DFT results

Compound  Symmetry  Case  experiment  Method  Volume [A^3/atom]
Cd3MgS3Se  Pmmm  (100) in-plane biaxial strain of +1.5%  -  HSE06  20.8
Ca-Au-Mg compound Ca5Au4Mg  P4/mmm  -1.2% strain applied along the [001] axis  -  SevenNet-0 (machine-learned potential)  25.6
Zn2SeTe  P3m1  -  -  r2SCAN  25.6
C6H4BrNO  P21  at a pressure of 4 GPa  C6H4BrNO (P21) at ambient pressure: volume 11.84 Å³/atom (100 K, diffraction)  HSE06+D3  10.0
Zn4SiGe3O12  Cm  +3% biaxial strain in the (010) plane  -  PBEsol  13.9
In3Ga4BSb8  P3m1  -2.4% uniaxial strain along [11-20]  -  PET-MAD-S 1.6 (machine-learned potential)  29.4
LiIn5S4Se4  P-42m  -1% uniaxial strain along [110]  -  PET-OMAD-S (machine-learned potential)  25.9
Pb2Si6C7Ge  R3m  -  -  PET-OMAD-S (machine-learned potential)  13.2